## SrAgP3O9 in P-1
DFT-r2SCAN results
cell volume per atom: 13.5 Å3/atom

## C₈H₁₂CuN₆O₆ in P1̄, triclinic
r2SCAN+rVV10 results
cell volume per atom: 9.6 Å3/atom
measured: volume = 10.09 Å³/atom (123 K, diffraction)

## Y₃Ni₄In₂ in C2/m, monoclinic
DFT-r2SCAN results
cell volume per atom: 19.3 Å3/atom

## Ag₄I₂BrCl in I4̄2m, tetragonal
r2SCAN+rVV10 results
cell volume per atom: 28.1 Å3/atom

## CsLuMnO₃ in Cmcm, orthorhombic
r2SCAN+U results
cell volume per atom: 18.7 Å3/atom

## Y₃Pt₂Sn₄ in C2/m, monoclinic
DFT-r2SCAN results
cell volume per atom: 24.5 Å3/atom

## C₆H₆BrNO in P2₁/c, monoclinic
r2SCAN+rVV10 results
cell volume per atom: 10.2 Å3/atom
measured: volume = 10.96 Å³/atom (294 K, diffraction)

## NbNi4Au in F-43m
DFT-r2SCAN results
cell volume per atom: 12.4 Å3/atom

## BaMg2Ge in P4/nmm
DFT-r2SCAN results
cell volume per atom: 28.6 Å3/atom

## Gd3Ni6Si2 in Im-3m
DFT-r2SCAN results
cell volume per atom: 15.3 Å3/atom

## CaSn2O5 in Cmcm
DFT-r2SCAN results
cell volume per atom: 14.2 Å3/atom

## Ta₃Nb₄Mn in P4/mmm, tetragonal
DFT-r2SCAN results
cell volume per atom: 17.4 Å3/atom

## C₁₃H₁₂FNO₄ in P1̄, triclinic
r2SCAN+rVV10 results
cell volume per atom: 9.2 Å3/atom

## La₄Pd₅Pt₂ in P2/m, monoclinic
DFT-r2SCAN results
cell volume per atom: 22.5 Å3/atom

## Ba₃Ga₂Sn₇ in P2/m, monoclinic
DFT-r2SCAN results
cell volume per atom: 30.6 Å3/atom

## CrAl₅ in P6₃22, hexagonal
DFT-r2SCAN results
cell volume per atom: 14.9 Å3/atom

## Rb2PbNiCl6 in Fm-3m
r2SCAN+U+rVV10 results
cell volume per atom: 28.0 Å3/atom

## Ir4PdAl5 in P4/mmm
DFT-r2SCAN results
cell volume per atom: 13.6 Å3/atom

## Rb2BeSiSe4 in Fddd
r2SCAN+rVV10 results
cell volume per atom: 28.9 Å3/atom

## Cu₂MoSe₄ in P4̄2m, tetragonal
r2SCAN+rVV10 results
cell volume per atom: 23.7 Å3/atom

## Zr₂IrGe₂ in P4/mbm, tetragonal
DFT-r2SCAN results
cell volume per atom: 17.5 Å3/atom

## Ra₃SrPo₄ in Cmmm, orthorhombic
r2SCAN+rVV10 results
cell volume per atom: 47.1 Å3/atom

## Sr₃La(CN₂)₂F₅ in Cm, monoclinic
DFT-r2SCAN results
cell volume per atom: 14.4 Å3/atom

## FeAuZn in P4/nmm
DFT-r2SCAN results
cell volume per atom: 14.4 Å3/atom